Within AM05, MoIr<sub>5</sub> (Cmmm, orthorhombic) (at 8 GPa) is found to have a DOS within ~0.2 eV of E<sub>F</sub> of 0.716 states/eV per atom. Within optPBE-vdW, Zr2NbIr2 (Immm) (remark: doubtful: the average over energy may be far from the value at the Fermi level itself, and can even change the other way) is found to have a DOS within ~0.2 eV of E<sub>F</sub> of 0.923 states/eV per atom. Within rVV10, L12 NbZn<sub>3</sub> is found to have a DOS within ~0.2 eV of E<sub>F</sub> of 0.369 states/eV per atom and a ⟨v<sub>F</sub>⟩ of 5.242 10⁵ m/s. Hf<sub>3</sub>MoRu<sub>2</sub> (P4/mmm, tetragonal) was studied in rMS-RPBEl, where its DOS within ~0.2 eV of E<sub>F</sub> equals 0.646 states/eV per atom. VTi2Se4Te2 (C2/m) was studied in LDA, where its DOS within ~0.2 eV of E<sub>F</sub> equals 0.641 states/eV per atom, its spin polarization near the Fermi level equals 38.82 % and its largest local magnetic moment (spin contribution) equals 0.948 μB. LuPd<sub>2</sub>Sn (Fm-3m, cubic) (on the lattice of ScPd2Sn) was studied in LDA, where its DOS within ~0.2 eV of E<sub>F</sub> equals 0.429 states/eV per atom and its ⟨v<sub>F</sub>⟩ equals 5.512 10⁵ m/s. Within HSE12s, Ca<sub>2</sub>AgSn (Fm-3m, cubic) is found to have a DOS within ~0.2 eV of E<sub>F</sub> of 0.364 states/eV per atom and a ⟨v<sub>F</sub>⟩ of 6.599 10⁵ m/s. Within HSE06, BaPt<sub>3</sub>Ag<sub>2</sub> (P6/mmm, hexagonal) is found to have a DOS within ~0.2 eV of E<sub>F</sub> of 0.250 states/eV per atom. SrBa<sub>2</sub>Zn<sub>2</sub>Ga<sub>2</sub> (R-3m, rhombohedral) was studied in AM05, where its DOS within ~0.2 eV of E<sub>F</sub> equals 0.652 states/eV per atom. platinum monoboride (PtB) (P-3m1, trigonal) was studied in PBEsol, where its DOS within ~0.2 eV of E<sub>F</sub> equals 0.090 states/eV per atom, its Voigt–Reuss–Hill shear modulus equals 76.45 GPa, its VRH-averaged elastic modulus E equals 206.3 GPa, its c<sub>11</sub> equals 297.6 GPa, its c<sub>12</sub> equals 189.1 GPa and its c<sub>13</sub> equals 160.2 GPa. L12 Mn<sub>3</sub>Ge (Pm-3m, cubic) (+2% biaxial strain in the (001) plane) was studied in optB86b-vdW, where its DOS within ~0.2 eV of E<sub>F</sub> equals 1.152 states/eV per atom, its ⟨v<sub>F</sub>⟩ equals 1.895 10⁵ m/s, its spin polarization near the Fermi level equals 49.29 %, its largest local magnetic moment (spin contribution) equals 1.711 μB, its strain energy equals 1.814 meV per atom and its average in-plane stress (tensile positive) equals 1.008 GPa. In the lab, unstrained Mn3Ge (Pm-3m) shows an ordered moment of 0.87 μB (powder, for Mn, saturation magnetisation per Mn). Ti₂CuB₂ (Cmmm, No. 65) was studied in r2SCAN, where its DOS within ~0.2 eV of E<sub>F</sub> equals 0.381 states/eV per atom. TiMoGe<sub>4</sub> (C2/m, monoclinic) (on the lattice of VMoGe4) was studied in r2SCAN, where its DOS within ~0.2 eV of E<sub>F</sub> equals 0.328 states/eV per atom, its polarization-averaged intraband plasma energy equals 4.833 eV and its ρ × λ (directional average) equals 14.28 10⁻¹⁶ Ω m². InCuSb (F-43m, cubic) (on the lattice of AgCuSb) was studied in LDA (VWN) (remark: doubtful), where its DOS within ~0.2 eV of E<sub>F</sub> equals 0.392 states/eV per atom and its ⟨v<sub>F</sub>⟩ equals 10.29 10⁵ m/s. Within PBEsol+SOC, ReRhCoSi (F-43m, cubic) (on the lattice of MnRhCoSi) is found to have a DOS within ~0.2 eV of E<sub>F</sub> of 1.376 states/eV per atom, a largest local magnetic moment (spin contribution) of 0.935 μB and a maximum absolute site-resolved orbital moment m<sub>orb</sub> of 0.091 μB. CaLaZr<sub>2</sub>O<sub>6</sub> (R32, rhombohedral) (on the lattice of CaLaTi2O6) was studied in PBEsol, where its DOS within ~0.2 eV of E<sub>F</sub> equals 0.364 states/eV per atom. Within vdW-DF-cx, KBaAgVSe<sub>4</sub> (I-4, tetragonal) is found to have a DOS within ~0.2 eV of E<sub>F</sub> of 0.455 states/eV per atom, a spin polarization near the Fermi level of 99.98 % and a largest local magnetic moment (spin contribution) of 1.045 μB. In3Sb2 (P-3m1) was studied in rev-vdW-DF2, where its DOS within ~0.2 eV of E<sub>F</sub> equals 0.360 states/eV per atom. HfNbAg (P4/nmm) was studied in PBEsol, where its DOS within ~0.2 eV of E<sub>F</sub> equals 0.816 states/eV per atom, its Voigt–Reuss–Hill shear modulus equals 57.70 GPa, its VRH-averaged elastic modulus E equals 152.9 GPa, its c<sub>11</sub> equals 211.2 GPa, its c<sub>12</sub> equals 111.7 GPa and its c<sub>13</sub> equals 114.8 GPa. ZrIrGa<sub>5</sub> (P4/mmm, tetragonal) was studied in r²SCAN+SOC, where its DOS within ~0.2 eV of E<sub>F</sub> equals 0.344 states/eV per atom. WSn<sub>2</sub>SSe<sub>5</sub> (P3m1, trigonal) was studied in rVV10, where its DOS within ~0.2 eV of E<sub>F</sub> equals 0.244 states/eV per atom, its Voigt–Reuss–Hill shear modulus equals 20.47 GPa, its VRH-averaged elastic modulus E equals 52.15 GPa, its c<sub>11</sub> equals 107.0 GPa, its c<sub>12</sub> equals 32.82 GPa and its c<sub>13</sub> equals 17.30 GPa. Ti4AsInN2 (P-6m2) was studied in MGGAC, where its DOS within ~0.2 eV of E<sub>F</sub> equals 0.466 states/eV per atom. TaReS<sub>3</sub>Se (P3m1, trigonal) was studied in SCAN+rVV10, where its DOS within ~0.2 eV of E<sub>F</sub> equals 0.630 states/eV per atom. Within HSE06, RuN2 (Pnnm) (+4.5% uniaxial strain along [001], other dimensions held) is found to have a DOS within ~0.2 eV of E<sub>F</sub> of 0.210 states/eV per atom, a strain energy of 23.25 meV per atom and a σ (uniaxial, tension positive) of 18.46 GPa.